1. Sn2S3Se (space group P3m1, #156), constrained to the W2S3Se lattice: PBE electronic density of states near the Fermi level (within about 0.2 eV) 0.470 states/eV per atom
2. Cr2PtSe2Te4 (space group P3m1, #156), ε_biax = +3% in the (0001) plane: rev-vdW-DF2 electronic density of states near the Fermi level (within about 0.2 eV) 0.468 states/eV per atom, spin polarization P close to the Fermi level 36.63 %, max. atomic spin moment m_s 2.889 μB, strain energy E_s 13.35 meV atom⁻¹, average of the two in-plane principal stresses (tension taken as positive) 2.842 GPa
3. Bi2RuFeO6 (space group R3, #146), ε_biax = -4.5% in the (0001) plane: PBE electronic density of states near the Fermi level (within about 0.2 eV) 0.620 states/eV per atom, max. atomic spin moment m_s 3.660 μB, strain energy E_s 35.71 meV atom⁻¹, average of the two in-plane principal stresses (tension taken as positive) -9.716 GPa
4. TaWSe2Te2 (space group P-6m2, #187): PBE electronic density of states near the Fermi level (within about 0.2 eV) 0.540 states/eV per atom
5. beta-Nb2N (space group P-31m, #162), ε_biax = +1.2% in the (0001) plane: r2SCAN+D3(BJ)-ATM electronic density of states near the Fermi level (within about 0.2 eV) 0.371 states/eV per atom
6. PbNbO3 (space group Pm-3m): PBE electronic density of states near the Fermi level (within about 0.2 eV) 0.407 states/eV per atom
7. PtNi3Si4 (space group Pm, #6), ε_biax = +0.5% in the (001) plane: PBEsol electronic density of states near the Fermi level (within about 0.2 eV) 0.263 states/eV per atom, strain energy E_s 0.549 meV atom⁻¹, average of the two in-plane principal stresses (tension taken as positive) 1.502 GPa
8. Au2In (space group I4/mmm, #139): PBEsol+D3(BJ) electronic density of states near the Fermi level (within about 0.2 eV) 0.290 states/eV per atom
9. ZrN (space group P-6m2, #187): LAK electronic density of states near the Fermi level (within about 0.2 eV) 0.765 states/eV per atom, mean magnitude of the group velocity on the Fermi surface 3.038 10⁵ m/s, relative energy (rocksalt phase = 0) 386.5 meV atom⁻¹
10. AlSb (space group P4/mmm, #123): r2SCAN (remark: doubtful) electronic density of states near the Fermi level (within about 0.2 eV) 0.443 states/eV per atom, mean magnitude of the group velocity on the Fermi surface 9.910 10⁵ m/s
11. Ag3Al5 (space group Amm2), +0.75% uniaxial strain along [001]: PBEsol electronic density of states near the Fermi level (within about 0.2 eV) 0.342 states/eV per atom, uniaxial stress σ (positive in tension) 0.525 GPa
12. NiCu (space group P4/nmm, #129): r2SCAN electronic density of states near the Fermi level (within about 0.2 eV) 0.795 states/eV per atom, mean magnitude of the group velocity on the Fermi surface 3.392 10⁵ m/s, spin polarization P close to the Fermi level -62.77 %, max. atomic spin moment m_s 0.621 μB
13. NiAl2 (space group P-3m1, #164), -2.4% strain applied along the [0001] axis: PW91 electronic density of states near the Fermi level (within about 0.2 eV) 0.405 states/eV per atom
14. NbWCO (space group P3m1, #156): PBEsol electronic density of states near the Fermi level (within about 0.2 eV) 0.824 states/eV per atom, mean magnitude of the group velocity on the Fermi surface 2.091 10⁵ m/s
15. ZrWCB (space group R3m, #160), +2.25% [0001]/[1-100] shear strain: rSCAN electronic density of states near the Fermi level (within about 0.2 eV) 0.383 states/eV per atom, mean magnitude of the group velocity on the Fermi surface 4.699 10⁵ m/s
16. PdSi (space group Pmmn), at 8 GPa: PBE electronic density of states near the Fermi level (within about 0.2 eV) 0.246 states/eV per atom, mean magnitude of the group velocity on the Fermi surface 7.232 10⁵ m/s
17. HfPdNi2Ge2 (space group P4mm, #99), +2.4% [100]/[001] shear strain: PBEsol electronic density of states near the Fermi level (within about 0.2 eV) 0.984 states/eV per atom, strain energy E_s 0.431 meV atom⁻¹, τ 0.455 GPa
18. Nb2SiC (space group P4/mmm, #123), +2% biaxial strain parallel to (001), zero out-of-plane strain: PBE+SOC electronic density of states near the Fermi level (within about 0.2 eV) 0.558 states/eV per atom, mean magnitude of the group velocity on the Fermi surface 5.393 10⁵ m/s
19. HfZrAl (space group Ima2, #46): LDA electronic density of states near the Fermi level (within about 0.2 eV) 1.040 states/eV per atom
20. CoFe (space group Pm-3m, #221): WC electronic density of states near the Fermi level (within about 0.2 eV) 0.749 states/eV per atom, spin polarization P close to the Fermi level -63.40 %, max. atomic spin moment m_s 2.711 μB [measured: ordered moment = 3 μB (CuZn type, for Fe, ordered state)]
21. Ni2InSb (space group Pmn21), -4.5% uniaxial strain along [001], other dimensions held: PBEsol electronic density of states near the Fermi level (within about 0.2 eV) 0.439 states/eV per atom, strain energy E_s 14.38 meV atom⁻¹, uniaxial stress σ (positive in tension) -6.359 GPa
22. CsCl-type LaHg (space group Pm-3m): LDA electronic density of states near the Fermi level (within about 0.2 eV) 1.283 states/eV per atom, mean magnitude of the group velocity on the Fermi surface 3.848 10⁵ m/s
23. CuZnO2 (space group Pmc21, #26): AM05 electronic density of states near the Fermi level (within about 0.2 eV) 0.771 states/eV per atom, spin polarization P close to the Fermi level -64.90 %, max. atomic spin moment m_s 0.542 μB
24. MgAg6 (space group I4/mmm, #139), +0.5% strain applied along the [100] axis: vdW-DF-cx electronic density of states near the Fermi level (within about 0.2 eV) 0.281 states/eV per atom, strain energy E_s 0.046 meV atom⁻¹, uniaxial stress σ (positive in tension) 0.168 GPa
25. Ni: revPBE electronic density of states near the Fermi level (within about 0.2 eV) 1.658 states/eV per atom, mean magnitude of the group velocity on the Fermi surface 2.867 10⁵ m/s, spin polarization P close to the Fermi level -79.18 %, max. atomic spin moment m_s 0.707 μB [measured: ordered moment = 0.6 μB (for Ni, reduced to saturation at 0 K)]
26. epsilon-Fe2N-type W2C, ε_biax = -0.75% in the (0001) plane: r2SCAN electronic density of states near the Fermi level (within about 0.2 eV) 0.552 states/eV per atom, strain energy E_s 2.313 meV atom⁻¹, average of the two in-plane principal stresses (tension taken as positive) -3.906 GPa
27. Mn2CuAl (space group Pmmm, #47), +0.75% [010]/[100] shear strain: LDA electronic density of states near the Fermi level (within about 0.2 eV) 0.941 states/eV per atom, mean magnitude of the group velocity on the Fermi surface 2.600 10⁵ m/s, spin polarization P close to the Fermi level 15.18 %, max. atomic spin moment m_s 2.207 μB, strain energy E_s 0.301 meV atom⁻¹, τ 1.094 GPa
28. HfTiSi4 (space group Amm2, #38), +3% biaxial strain parallel to (001), zero out-of-plane strain: PW91 electronic density of states near the Fermi level (within about 0.2 eV) 0.289 states/eV per atom, strain energy E_s 28.48 meV atom⁻¹, average of the two in-plane principal stresses (tension taken as positive) 8.965 GPa
29. MoReS2Te2 (space group P-6m2, #187), pressurized to 3 GPa: PBE+D3(BJ) electronic density of states near the Fermi level (within about 0.2 eV) 0.411 states/eV per atom
30. Ti2InC MAX phase, +2.25% strain applied along the [11-20] axis: PBEsol electronic density of states near the Fermi level (within about 0.2 eV) 0.314 states/eV per atom, strain energy E_s 6.057 meV atom⁻¹, uniaxial stress σ (positive in tension) 5.892 GPa
31. hcp Mg (space group P63/mmc, #194), +2% biaxial strain parallel to (0001), zero out-of-plane strain: PBEsol electronic density of states near the Fermi level (within about 0.2 eV) 0.424 states/eV per atom, mean magnitude of the group velocity on the Fermi surface 10.03 10⁵ m/s, strain energy E_s 4.823 meV atom⁻¹, average of the two in-plane principal stresses (tension taken as positive) 1.645 GPa
32. CuBeCl4 (space group P-4m2, #115): PBE+D3 electronic density of states near the Fermi level (within about 0.2 eV) 0.615 states/eV per atom